Calculated properties

Experiment gives VB (Cmcm) a volume of 9.43 Å³/atom (diffraction). LAK predicts that CrB-type vanadium monoboride has a mean atomic volume of 9.2 Å^3/atom.
HSE06+D3(BJ) predicts that WNbSSe$_3$ in #156 (-1.6% biaxial strain in the (0001) plane) has a theoretical electronic band gap of 0.00 eV.
DFT-r2SCAN gives Zr$_4$GeC$_2$As in #187 a ρ(300 K) of 35.5 uOhm cm.
PBEsol+SOC predicts that Zn$_2$TaTi$_3$ in #164 (on the lattice of Ti3TaSn2) has a mean density of states in a window of roughly ±0.2 eV centred on E$_F$ of 1.468 states/eV per atom.
DFT-r2SCAN gives TaSi2C3 in I-4m2 a ρ(300 K) of 84.2 uOhm cm.
DFT-r2SCAN gives MgCuTeF in P4/nmm a theoretical electronic band gap of 0.62 eV.
DD-r²SCANH predicts that ordered In$_{0.25}$Ga$_{0.5}$Al$_{0.25}$P in #111 (-0.5% biaxial strain in the (001) plane) has a theoretical electronic band gap of 2.35 eV.
PET-OMat-S (machine-learned potential) gives Ge$_2$C in #141 a mean atomic volume of 15.6 Å^3/atom.